Computed values

Ta5Sn [Cmmm] by PBEsol -> K_0 196 GPa
NiIn4 [Pm-3m] by PBEsol -> K_0 60 GPa
magnesium metagermanate [C2/m] by r2SCAN -> K_0 135 GPa; vs experimental value: MgGeO3 (ilmenite, R-3): bulk modulus 195 GPa
Au2PdSn [I-4m2] by PBEsol -> K_0 145 GPa
LiAgTa2Se6 [R3] by PBEsol -> K_0 61 GPa
Ba2MgB2O6 [R-3m] by PBEsol -> K_0 100 GPa
aluminum arsenate [Cmcm] by PBEsol -> K_0 109 GPa; vs experimental value: AlAsO4 (trigonal, P3121): bulk modulus 36 GPa
MgZrZn [P4/nmm] by PBEsol -> K_0 70 GPa
Zr6CN5 [R32] by PET-OMat-S (machine-learned potential) -> K_0 207 GPa
CoFe2Cu2 [P2/m] by EAM (force field) -> K_0 129 GPa
CaSnCl4 [C2/m] by LDA -> K_0 24 GPa
Sr2AuO2Br [R-3m] by BEEF-vdW -> K_0 44 GPa
InB3Sb2As2 [R3m] by PBEsol -> K_0 86 GPa
beta-Y2Si2O7 [C2/m] by r2SCAN -> K_0 149 GPa; vs experimental value: Y2Si2O7 (γ, P21/c): bulk modulus 112 GPa (ceramic)
Nb2MoRu4Rh [P4/mmm] by MACE-MPA-0 (machine-learned potential) -> K_0 240 GPa
SnPbSi6 [P-42m] by r2SCAN -> K_0 74 GPa
CsTl2InBr4 [P2/m] by PBEsol -> K_0 19 GPa
strontium stannate [Cmcm] by PBEsol -> K_0 136 GPa
TiSn2S6 [P-31m] by rVV10 -> K_0 37 GPa
Ca2AlIn3O8 [Pm] by HSE06 -> K_0 128 GPa
NaCdAs [P-6m2] by PBEsol -> K_0 33 GPa
Ti2PtAuIn2 [P-6m2] by MACE-MPA-0 (machine-learned potential) -> K_0 111 GPa
Pd2ZnAl [P4/mmm] by PET-OMat-S (machine-learned potential) -> K_0 140 GPa
CoAl2 [P-62m] by PBEsol -> K_0 149 GPa